Computed values

Task: estimate the DFT (PBEsol) result for zinc substituting for aluminum (Zn_Al) (next to 8 Al, 1 Nb and 3 Ti) in monoclinic TiNbAl6 (C2/m) (5.56% Zn).
Answer: a-axis lattice constant 9.404 Å, cell length b 3.803 Å, length of lattice vector c 7.617 Å, avg. dopant–NN distance (12 neighbors) 2.792 Å and change in average atomic volume -0.335 %

Task: estimate the PBE+D3(BJ) result for lead substituting for lithium (Pb_Li) in tetragonal LiOH (P4/nmm) (under -1% of biaxial strain in the (001) plane, 1 in 8).
Answer: energy of substitution 6.35 eV

Q: What does DFT (PBEsol) give for tetragonal HfSiS (P4/nmm)?
A: The a-axis lattice constant is 3.511 Å, the length of lattice vector c is 7.930 Å, the density is 8.106 g/cm^3, the nearest-neighbor distance averaged over all atoms is 2.584 Å and the shortest interatomic distance is 2.483 Å.
In the lab, HfSiS (P4/nmm) shows a = 3.52, c = 8 Å (diffraction).

Task: estimate the rev-vdW-DF2 result for a sheet of Ge4SSe3 (Pmc21) (2 layers).
Answer: calculated lowest direct band-gap energy E_dir 1.098 eV

Q: What does MACE-MPA-0+D3(BJ) (machine-learned potential) give for BaSrHf2O6 (Cmcm)?
A: The volume is 14.2 Å³ per atom.

Task: estimate the r2SCAN+SOC result for bcc In.
Answer: density of states at the Fermi level 0.460 states/eV per atom and ⟨v_F⟩ 15.86 10⁵ m/s

Q: What does DFT-LDA give for the (11-20) surface of GePbCSn (P3m1) (8.1 Å film) (remark: doubtful: it includes the strain energy of another functional's geometry)?
A: The surface energy σ is 0.62 J/m².

Task: estimate the DFT (PBE) result for a neutral silicon vacancy (V_Si) (site 2 of 2) in alpha-Si3N4 (28-atom cell).
Answer: calculated largest E_g near the Fermi energy 3.470 eV and calculated E_gap (HOMO-LUMO) 0.000 eV
Experiment gives undoped Si3N4 (P31c) an optical gap of 5.6 eV (powder, diffuse reflectance edge).

Q: What does DFT (PBEsol) give for rhombohedral ScAlGa2O6 (R3)?
A: The volume is 9.8 Å³ per atom.

Q: What does DFT-LDA give for a (001) film of TiCu2 (about 9 Å thick (on the ordered crystal's own axes), with Ru for the outermost Cu)?
A: The density of states N(E) averaged over approximately E_F ± 0.2 eV is 0.802 states/eV per atom.

Task: estimate the PBE+D3(BJ) result for rhombohedral ordered In0.5Ga0.5S (R3m).
Answer: formation energy -0.64 eV per atom

Q: What does DFT-LDA give for a (100)-oriented surface of orthorhombic NbWO4 (Cmmm) (3.5 Å film)?
A: The nearest-neighbor distance averaged over all atoms is 1.937 Å, the film thickness (nucleus to nucleus) is 2.632 Å and the shortest interatomic distance is 1.904 Å.

Task: estimate the DFT (r2SCAN) result for pyrite-type TiO2.
Answer: calculated VBM–CBM gap 1.80 eV
When TiO2 (phase not stated) is measured, the band gap is 3.2 eV (bulk).

Q: What does hybrid DFT (HSE06) give for the (010) surface of Mg2CdHg2S2Te3 (Cm) (8.7 Å film)?
A: The calculated VBM–CBM gap is 2.49 eV.

Task: estimate the DFT (PBE) result for Hf substituting for Fe in a sheet of FeCl3 (1 in 8).
Answer: work function 6.46 eV

Q: What does DFT (PBE) give for a two-dimensional crystal of SnS2?
A: The E_vac − E_CBM is 5.06 eV.

Q: What does DFT (PBEsol) give for tetragonal CuAgI2 (P-4m2)?
A: The Hill-averaged shear modulus G_H is 10.24 GPa, the E_VRH is 28.36 GPa and the highest Γ-point phonon frequency of the simulation cell is 144.0 cm⁻¹.

Q: What does DFT (PBE) give for rhombohedral In2AlBO6 (R32)?
A: The Θ_D (elastic) is 466.9 K.

Q: What does DFT (PBE) give for a (110)-oriented surface of tetragonal PbSn4SeTe4 (I4mm) (12.8 Å film)?
A: The surface energy σ is 0.05 J/m².

Task: estimate the DFT (PBEsol) result for platinum substituting for palladium (Pt_Pd) (next to 2 Ag, 4 Au and 6 Pd) in monoclinic Pd2AuAg (P2/m) (1 in 16).
Answer: a-axis lattice constant 4.845 Å, cell length b 2.806 Å, length of lattice vector c 4.868 Å, avg. dopant–NN distance (12 neighbors) 2.803 Å and change in average atomic volume 0.052 %

Task: estimate the DFT (PBEsol) result for a (100)-oriented surface of orthorhombic AlB2N2P (Imm2) (5.3 Å film).
Answer: calculated lowest direct band-gap energy E_dir 0.655 eV

Task: estimate the DFT-LDA result for the (010) surface of SnS (Pnma) (8.0 Å film).
Answer: E_vac − E_CBM 4.31 eV
Experimentally, SnS (Pnma) has an electron affinity of 3.65 eV (single crystal, 300 K, XPS and IPES).

Q: What does DFT-LDA give for a neutral oxygen interstitial (O_i) in trigonal ordered HfS1.5Te0.5 (P3m1) (24-atom cell, from the pure elements) (remark: doubtful: it includes the strain energy of another functional's geometry)?
A: The formation energy is -2.19 eV.

Q: What does LAK give for monoclinic Mg4ZnCdO6 (Cm) (remark: doubtful: it includes the strain energy of another functional's geometry)?
A: The formation energy is -2.48 eV per atom.